First-principles data

Task: estimate the PET-OMat-S+D3(BJ) (machine-learned potential) result for Cd$_{6}$S$_{5}$Te [C2].
Answer: average volume per atom 26.6 Å³/atom

Task: estimate the HSE12s result for aluminum diboride [P6/mmm] (+3% uniaxial strain along [11-20], other dimensions held).
Answer: computed E$_{g}$ 0.00 eV

Q: What does PBEsol+DMFT give for MoRuIrO6 [P3m1] (-2.4% biaxial strain in the (0001) plane)?
A: The maximum dynamically screened moment of a d shell in the paramagnetic state is 1.783 μ_B and the max. d-shell μ$_{inst}$ is 2.144 μ_B.

Task: estimate the HSE06 result for Hg$_{3}$Mg$_{2}$S$_{4}$Se [Imm2].
Answer: computed E$_{g}$ 1.52 eV

Q: What does PBEsol+DMFT give for L12 Pd$_{3}$Ti (+1.2% biaxial strain in the (111) plane)?
A: The maximum dynamically screened moment of a d shell in the paramagnetic state is 0.202 μ_B, the max. d-shell μ$_{inst}$ is 1.603 μ_B and the m*/m$_{band}$ is 1.223.

Task: estimate the PET-OMat-S (machine-learned potential) result for Mo$_{6}$AlNb [P4/mmm] (+3% biaxial strain in the (001) plane).
Answer: energy relative to the unstrained structure 25.53 meV atom⁻¹ and average in-plane normal stress (+ tensile, − compressive) 8.362 GPa

Q: What does HSE06 give for Li$_{2}$SiSeO$_{6}$ [R3] (on the lattice of Li2SiTeO6)?
A: The elastic modulus C$_{13}$ is -8.61 GPa, the elastic modulus C$_{33}$ is 66.41 GPa, the elastic modulus C$_{44}$ is 13.62 GPa and the Poisson's ratio (Hill) is 0.216.

Q: What does LDA give for V$_{3}$Ca$_{2}$O$_{8}$ [C2/m] (-0.75% biaxial strain in the (001) plane)?
A: The DOS near E$_{F}$ (about ±0.4 eV) is 0.450 states/eV per atom, the electron spin polarization in an energy window around E$_{F}$ is 93.71 % and the max. atomic spin moment m$_{s}$ is 1.069 μ_B.

Q: What does r²SCAN give for LaKSiSe$_{2}$S$_{2}$ [P2$_{1}$]?
A: The formation enthalpy is -1.61 eV atom⁻¹.

Q: What does PBEsol give for BeHg3Te4 [I-42m]?
A: The elastic modulus C$_{44}$ is 24.93 GPa, the Poisson's ratio (Hill) is 0.326, the longitudinal sound velocity v$_{l}$ (polycrystalline) is 3.040 km/s, the transverse elastic wave velocity in the polycrystal is 1.545 km/s and the θ$_{D}$ from elastic constants is 164.6 K.

Task: estimate the HSE06 result for Mn2GaAl [P4/mmm].
Answer: magnetic moment 1.69 μB/atom

Task: estimate the PBEsol result for AuZn5 [P-62m].
Answer: formation enthalpy -0.13 eV atom⁻¹

Q: What does MS-B86bl give for L12 Ni$_{3}$Ge (at 9 GPa)?
A: The DOS near E$_{F}$ (about ±0.4 eV) is 0.598 states/eV per atom.

Task: estimate the rVV10 result for C$_{8}$H$_{10}$N$_{14}$O$_{4}$ [P$\bar{1}$] (-2% biaxial strain in the (001) plane).
Answer: m$_{h}$* (harmonic average over directions) 1.787 m0, energy relative to the unstrained structure 0.949 meV atom⁻¹ and average in-plane normal stress (+ tensile, − compressive) -0.846 GPa

Task: estimate the rev-vdW-DF2 result for Ga$_{6}$Se$_{5}$S [P3m1].
Answer: effective mass of electrons 0.12 m0

Q: What does PBEsol give for Hf4NbC4 [I4/m] (-1% biaxial strain in the (001) plane)?
A: The average volume per atom is 13.0 Å³/atom.

Task: estimate the PET-OMat-S (machine-learned potential) result for CsTiSe2 [C2/c].
Answer: formation enthalpy -1.25 eV atom⁻¹

Q: What does r2SCAN+rVV10 give for Sr2CuAuIn4 [Amm2]?
A: The formation enthalpy is -0.50 eV atom⁻¹.

Q: What does rev-vdW-DF2 give for GaB$_{2}$N$_{2}$P [Fmm2]?
A: The m$_{h}$* (harmonic average over directions) is 0.842 m0.

Q: What does LDA give for Ga2TeSe [P63mc]?
A: The formation enthalpy is -0.40 eV atom⁻¹.

Task: estimate the HSE06 result for B$_{4}$BiAsSb$_{2}$ [Amm2] (+0.8% biaxial strain in the (001) plane).
Answer: computed E$_{g}$ 1.02 eV

Task: estimate the r²SCAN result for GaCu$_{4}$Zr [F$\bar{4}$3m].
Answer: bulk modulus B$_{0}$ 146 GPa

Task: estimate the PBEsol result for Pt$_{14}$CrV [Imm2].
Answer: average volume per atom 14.8 Å³/atom

Q: What does MEAM (force field) give for Pt7Ni4 [P-1] (remark: without LO-TO splitting)?
A: The highest phonon wavenumber at q = 0 (without LO–TO splitting) is 205 cm⁻¹.

Q: What does MACE-MPA-0 (machine-learned potential) give for Sr3Ga2Se6 [I4/mmm]?
A: The formation enthalpy is -1.26 eV atom⁻¹.

Task: estimate the rev-vdW-DF2 result for AgNCO [Pm].
Answer: absorption edge at α = 10 μm⁻¹ 2.741 eV, power reflection coefficient at 589 nm 21.77 %, refractive index at a wavelength of 589 nm 2.736, imaginary refractive index (589 nm) 0.174, refractive index at a wavelength of 193 nm 1.312 and imaginary refractive index (193 nm) 1.443

Q: What does SCAN+rVV10 give for Ba3Ag3AlCd2Ge6 [F222] (remark: doubtful: it includes the strain energy of another functional's geometry)?
A: The formation enthalpy is -0.44 eV atom⁻¹.

Q: What does Stillinger-Weber (force field) give for ZnHgSSe [P6$_{3}$mc]?
A: The modulus of rigidity (Hill average) is 28.28 GPa, the polycrystalline Young's modulus (Hill) is 74.86 GPa, the elastic modulus C$_{11}$ is 109.7 GPa, the elastic modulus C$_{12}$ is 52.48 GPa, the elastic modulus C$_{13}$ is 48.59 GPa and the elastic modulus C$_{33}$ is 117.2 GPa.

Q: What does r2SCAN+D3(BJ) give for C$_{6}$H$_{6}$BIO$_{2}$ [P$\bar{1}$] (at 1.5 GPa)?
A: The m$_{h}$* (harmonic average over directions) is 2.550 m0.

Task: estimate the LDA result for Ni$_{2}$Ir$_{2}$Ge$_{3}$Si [Pm] (remark: doubtful: it includes the strain energy of another functional's geometry).
Answer: formation enthalpy -0.43 eV atom⁻¹

Q: What does r²SCAN give for Co4Pt3Mn2 [C2/m] (-3.6% biaxial strain in the (001) plane, other dimensions held) (remark: doubtful)?
A: The energy relative to the unstrained structure is 45.01 meV atom⁻¹ and the average in-plane normal stress (+ tensile, − compressive) is -16.09 GPa.

Task: estimate the G0W0+BSE result for CN [Pnnm].
Answer: RI at 589 nm (incl. excitons) 2.186
Experiment gives CN (Pbca) a refractive index of 1.462 (film, at 670 nm, 100 K, two-laser interferometry).